Calculated properties

## CsErZnTe3 [Cmcm]
SCAN results
average volume per atom: 36 Å³ per atom
measured: volume 35.01 Å³/atom (153 K, diffraction)

## cubic SiP2
HSE06+D3 results
ΔH_f: -0.3 eV per atom

## wolframite-type MnWO4
r2SCAN+rVV10 results
remark: in its own antiferromagnetic order
net magnetic moment μ: 0.0 μ_B/atom

## NaI [Fm-3m], structure from r2SCAN with the rVV10 vdW correction
r2SCAN results
clamped-ion dielectric permittivity ε(∞): 3.21
measured: electronic permittivity 2.91 (NaCl type)

## tetragonal Mo5Si3 [I4/mcm]
r2SCAN+D3 results
net magnetic moment μ: 0.0 μ_B/atom

## IrS2 [Pnma]
PET-OMATPES (a learned potential that was trained on r2SCAN), at its own relaxed structure and not DFT's results
average volume per atom: 17 Å³ per atom
measured: volume 16.54 Å³/atom (diffraction)

## spinel CdCr2Se4 [Fd-3m]
B3LYP results
average volume per atom: 24 Å³ per atom
measured: volume 22.12 Å³/atom (diffraction)

## wulfenite (PbMoO4) [I41/a]
HSEsol results
remark: the highest polar mode's
transverse optical phonon frequency at the Γ point: 791 1/cm

## Zn4Si2O7(OH)2·H2O [Imm2]
r2SCAN+D4 results
cell length a: 8.393 angstrom
lattice constant b: 10.701 angstrom
unit-cell edge length c: 5.067 angstrom
measured: a = 8.367, b = 10.73, c = 5.115 Å (diffraction, on the paper's own axes)

## Li2PbGeS4 [I-42m]
HSEsol results
computed smallest direct gap: 3.04 eV

## stibnite Sb2S3 [Pnma]
r2SCAN0 results
computed energy gap: 2.7 eV
measured: band gap 1.62 eV

## Rb3Sb2Br9 [P-3m1]
r2SCAN results
cell length a: 7.867 angstrom
unit-cell edge length c: 9.695 angstrom
measured: a = 7.939, c = 9.718 Å (diffraction)